Simulation summary

## AsTeCl (P6_3mc)
LC-ωPBE results
calculated minimum direct band gap: 5.660 eV

## Mn3PtC (P-4m2)
rev-vdW-DF2 results
net magnetization: 0.0 μB per atom

## LaAuGaAl2 (Imm2)
PBEsol results
lowest zone-center optical phonon frequency (negative if imaginary): 67.60 cm^-1
electron-phonon coupling parameter: 0.250
electron MFP at 300 K: 13.94 nm

## tritin tetranitride (Sn3N4) (Pnma)
MS-B86bl results
calculated minimum direct band gap: 0.469 eV
expt.: Sn3N4 (γ, spinel, Fd-3m): band gap 1.55 eV

## Li4ZnN2 (R-3m)
PBEsol results
B0: 69 GPa

## GeCl4 (C2/c), at 3 GPa
HSE06+D3(BJ) results
atomic volume: 23 Å^3/atom
expt.: GeCl4 (P21/c) at ambient pressure: volume 29.76 Å³/atom (193 K, diffraction)

## LaY3PSbBi2 (Pm)
optB88-vdW results
electronic DOS in a window of about ±0.4 eV centered on the Fermi energy: 0.201 states/eV per atom

## Nb3Mo3Al2 (Pmm2)
r²SCAN results
remark: doubtful
electrical resistivity at 300 K: 116 uOhm cm

## CaFeOTe (P2_1/m), on the lattice of CaFeOSe
PET-OMat-S+D3(BJ) (machine-learned potential) results
maximum zone-centre phonon frequency ω_max of the modelled cell: 564.6 cm^-1

## ordered Cd0.5Mg0.5Te (Pmm2)
r²SCAN results
ΔHf: -0.8 eV atom⁻¹

## ordered Cd0.25Hg0.75O (Pm)
HSE06+D3(BJ) results
lowest zone-center optical phonon frequency (negative if imaginary): -40.32 cm^-1

## Lu3S4 (C2/m)
r²SCAN results
electronic DOS in a window of about ±0.4 eV centered on the Fermi energy: 0.228 states/eV per atom
maximum zone-centre phonon frequency ω_max of the modelled cell: 345.3 cm^-1

## LaTaAsO (P4/nmm)
HSE06 results
electronic DOS in a window of about ±0.2 eV centered on the Fermi energy: 0.353 states/eV per atom

## L12 Pt3Ag (Pm-3m), +0.8% uniaxial strain along [001]
LDA results
remark: without LO-TO splitting
maximum zone-center phonon frequency (no LO-TO splitting): 216 cm^-1

## Pt2P3N (P2_1), -4.5% uniaxial strain along [010]
r²SCAN results
longest center-to-vertex distance in the Pt coordination polyhedron: 2.434 Å
average strain perpendicular to the loading direction: 1.046 %

## CaZnGa3 (I-4m2)
MS2 results
ΔHf: -0.4 eV atom⁻¹

## WCu5 (P-62m)
PBEsol results
atomic volume: 12 Å^3/atom

## Al2In2N2PAs (Pmm2)
MACE-MPA-0 (machine-learned potential) results
remark: doubtful: it relaxed to a cell whose proportions differ from the given one's by over 8%
maximum zone-centre phonon frequency ω_max of the modelled cell: 625.3 cm^-1
In4N2PAs–Al4N2PAs mixing energy (Pmm2 endmembers as reference): 15.04 meV per atom

## ordered Zr0.5Ti0.25Hf0.25N (P3m1)
vdW-DF3-opt2 results
calculated Eg: 0.0 eV

## ordered SrTi0.5Zr0.5O3 (C2/m)
HISS results
elastic Debye temperature θD: 528.9 K

## rocksaline MgMoN2, +0.8% uniaxial strain along [11-20]
PET-OMat-S+D3(BJ) (machine-learned potential) results
direction-averaged lattice contribution to the thermal conductivity at 300 K: 60.64 W/m·K
basal-plane (⊥ c) lattice thermal conductivity at T = 300 K: 75.83 W/m·K
c-axis lattice thermal conductivity at 300 K: 30.26 W/m·K
Tr(κL)/3 at 300 K with zero isotopic mass variance: 75.61 W/m·K

## ScNaTe2 (P-3m1)
vdW-DF2 results
lowest zone-center optical phonon frequency (negative if imaginary): 81.42 cm^-1

## Pd3PtNi4Ge2Si2 (I4mm)
PBEsol results
speed of sound (longitudinal, polycrystalline): 5.365 km/s
polycrystalline shear wave velocity: 2.583 km/s
elastic Debye temperature θD: 368.8 K

## LaCuAl5 (P4/mmm)
PBEsol results
ΔHf: -0.2 eV atom⁻¹